With VASP (PBE), we obtain for NV⁻ in diamond with back Si a fine-structure parameter D of 2692 MHz, a Fermi contact hyperfine coupling a of ¹³C at C1 of 103 MHz and an anisotropic hyperfine constant b of ¹³C at C1 of 23.9 MHz.

With ΔSCF with PBEsol, we obtain for Ce:{Ca11Tb1}[Hf7Mg1](Al7Si5)O48 an emission photon energy of 2.681 eV.

With r2SCAN, we obtain for 2H-copper aluminum oxide (P63/mmc) a heat of formation of -2.3 eV/atom.

With r²SCAN+rVV10, we obtain for a KNaThP2(01-13) slab (P-3m1) a surface energy σ of 0.5 J/m².

With optB86b-vdW, we obtain for beta-gallium(II) sulfide a total magnetic moment per atom of 0.0 μB/atom.

Calculations on substitutional gallium on the tin site in TlSnCl5 (C2/m) with r²SCAN+rVV10 yield a full width at half maximum (FWHM) of the emission band at room temperature of 0.73 eV and a Huang-Rhys factor of the defect of 65.0.

With a search for surface states (r²SCAN), we obtain for RbSnTeCl (Pmn21) a calculated energy gap at the crystal face of 0.81 eV.

Calculations on NdNi4In (F-43m) with r2SCAN yield a heat of formation of -0.3 eV/atom.

Calculations on tetragonal LiYO2 with HSE06 yield a calculated electronic band gap of 5.9 eV.

With VASP (PBEsol), we obtain for 10^19.5 cm⁻³ Li-doped ZnTe from growth at 1000 °C and anion share 0.85 a log₁₀ of the valence-band hole concentration in cm⁻³ of 19.61, an EA − EV of 0.0447 eV, a log10 dopant solubility [cm^-3] of 21.11 and a supersaturation of the dopant of -0.476 eV.

Calculations on the (111) surface of AlSbO4 (P21212) with r²SCAN+rVV10 (remark: may be polar) yield a surface energy σ of 2.0 J/m².

Calculations on IrPtBe2 (Fm-3m) with r2SCAN yield a volume of 11 A^3/atom.

Calculations on MgCd3Cl8 (P-3m1) with r²SCAN+rVV10 yield a heat of formation of -1.6 eV/atom.

With r2SCAN, we obtain for NaMgAsO4 (Pnma) a ρ of 3.80 g/cm³, an energy above the convex hull of competing phases of 12 meV per atom and a cohesive energy per atom of 4.54 eV/atom.

Calculations on a LiZrGa2(2 1 1) slab (P4/mmm) with r²SCAN+rVV10 yield a work function Φ of 3.7 eV.

Calculations on Rb3YV2O8 (P-3m1) with HSE06 yield a calculated electronic band gap of 5.0 eV.

Calculations on LiAlPH (P3m1) with r²SCAN+rVV10 yield a total magnetic moment per atom of 0.0 μB/atom.

With vdW-DF-cx, we obtain for Hf2Br6Cl (C2/m) a ρ of 5.31 g/cm³ and an energy above the convex hull of competing phases of 27 meV per atom.

Calculations on BaGaO(BO3) (C2/c) with r2SCAN yield a ρ of 4.26 g/cm³, an energy above the convex hull of competing phases of -1 meV per atom and a cohesive energy per atom of 5.88 eV/atom.

Calculations on a Pt3Zn(1 0 -1) slab (P2/m) with r2SCAN yield a surface energy σ of 1.6 J/m².

With HSE06, we obtain for germanium monoxide (P21/c) a calculated electronic band gap of 2.5 eV.

Calculations on CsPd3Bi2 (R-3m) with r²SCAN+rVV10 yield a volume of 28 A^3/atom.

With r2SCAN, we obtain for AgCdSb2O7 (P-4m2) a max. atomic moment of 0.43 μB, a saturation magnetization of 0.00 T and an energy of the lowest non-ferromagnetic order relative to the ferromagnetic state of -1 meV per magnetic atom.

Calculations on tantalum-doped WSe2 containing 15 mol% MoSe2, with a dopant concentration of 10^20.5 cm⁻³, after growth in 10^−3 bar of hydrogen at 1100 °C and anion share 0.6 followed by annealing at 775 °C with our DFT code (r²SCAN) yield a log₁₀ of the valence-band hole concentration in cm⁻³ of 20.50, a log10 dopant solubility [cm^-3] of 21.02 and a supersaturation of the dopant of -0.343 eV.

Calculations on titanyl bromide (C2) with r²SCAN+rVV10 yield a total magnetic moment per atom of 0.0 μB/atom.

With r²SCAN+rVV10, we obtain for a Tl3ICl2(1 1 0) slab (P4/mmm) a semilocal IP of 5.64 eV and an electron affinity χ from a semilocal functional of 3.55 eV.

Experiment gives Nb (Im-3m) a volume of 18.07 Å³/atom (diffraction). With r²SCAN+rVV10, we obtain for body-centered cubic niobium a volume of 18 A^3/atom.

In experiments on BaPb3 (Mg3In type, R-3m), the density is 9.62 g/cm³ (single crystal, X-ray density, single-crystal X-ray diffraction). With r²SCAN+rVV10, we obtain for BaPb3 (Pm-3m) a ρ of 9.70 g/cm³, an energy above the convex hull of competing phases of 23 meV per atom, a cohesive energy per atom of 3.36 eV/atom and a DOS at the Fermi level of 0.20 per eV per atom.

With r²SCAN+rVV10, we obtain for a LiSnS2(01-11) slab (P-3m1) a work function Φ of 4.2 eV.

Experimentally, HfPt (Pm-3m) has a volume of 16.85 Å³/atom (diffraction). With r2SCAN, we obtain for B2 HfPt a volume of 18 A^3/atom.

With r2SCAN, we obtain for CaNd2N2Se (P63/mmc) a ρ of 6.09 g/cm³.

Calculations on YAgO2 (R-3m) with HSE06 yield a calculated smallest direct gap of 4.36 eV and a ρ of 5.75 g/cm³.